First-principles data

Q: What does revPBE give for tetragonal dimanganese antimonide (P4/nmm, No. 129)?
A: The formation energy is 0.01 eV atom⁻¹.
Experimentally, it has a formation enthalpy of -7.8 kcal/mol (298 K).

Q: What does r2SCAN+U give for orthorhombic cobalt gallate (Imma, No. 74) (remark: in its own antiferromagnetic order)?
A: The net spin moment is 0.00 Bohr magnetons per atom.

Task: estimate the r2SCAN+D4 result for Fe2P-type dinickel phosphide.
Answer: formation energy -0.52 eV atom⁻¹
In experiments on it, the formation enthalpy is -44 kcal/mol (298 K).

Q: What does PBE0 give for NdVO4 (I41/amd)?
A: The highest zone-center phonon frequency with LO-TO splitting is 979 cm-1.

Q: What does DFT-PBE give for Gd3Ga5O12 garnet?
A: The lattice parameter along the a axis is 12.509 Å.
As measured, it has a = 12.383 Å (cubic, single crystal).

Q: What does r2SCANh give for orthorhombic barium bromide (Pnma, No. 62)?
A: The computed electronic band gap is 5.46 eV.

Task: estimate the DFT-PBE result for monoclinic O11Pr2Te4 (C2/c, No. 15) (remark: 4f levels left out).
Answer: computed electronic band gap 3.34 eV

Q: What does BLYP give for orthorhombic antimony selenoiodide (Pnma, No. 62) (remark: it relaxed far from the starting structure)?
A: The highest zone-center phonon frequency with LO-TO splitting is 213 cm-1.

Task: estimate the OFR2 result for half-Heusler CoSbZr.
Answer: formation energy -0.81 eV atom⁻¹

Q: What does HSE06+D3 give for Li(H2SeO3)(HSeO3) (Pc)?
A: The volume per atom is 10.4 Å³ per atom.
Experimentally, it has a volume of 10.82 Å³/atom (diffraction).

Task: estimate the DFT (LDA) result for monoclinic ClNbO8Pb2Se2 (P21, No. 4).
Answer: volume per atom 15.5 Å³ per atom
Measurements on ClNbO8Pb2Se2 (P21) find a volume of 16.40 Å³/atom (293 K, diffraction).

Task: estimate the PBE+D3 result for penroseite (nickel diselenide) (remark: D3 may have made this false).
Answer: formation energy -0.30 eV atom⁻¹
In the lab, it shows a formation enthalpy of -115.5 kJ/mol (298.15 K, direct reaction calorimetry).

Q: What does B3LYP give for trigonal Al3Pt2 (P-3m1, No. 164)?
A: The volume per atom is 16.4 Å³ per atom.

Q: What does BEEF-vdW, with its ensemble's spread give for Pt2Si (I4/mmm)?
A: The formation energy is -0.66 eV atom⁻¹.
As measured, it has a formation enthalpy of -213.4 kJ/mol.

Task: estimate the r2SCAN+D4 result for ferrosilite (ferrous metasilicate) (Pbca, No. 61).
Answer: volume per atom 10.8 Å³ per atom
Experimentally, FeSiO3 (Pbca) has a volume of 10.94 Å³/atom (297 K, diffraction).

Task: estimate the DFT (r2SCAN) result for MnAl2O4 spinel (Fd-3m).
Answer: lattice parameter along the a axis 8.195 Å
Experiment gives it a = 8.242 Å (partially inverse spinel).